Calculated properties

Formula; Space group; Functional; Volume [Å³ per atom]; expt.
α-Ti; P63/mmc; DFT-PBEsol; 16.7; volume 17.66 Å³/atom (diffraction)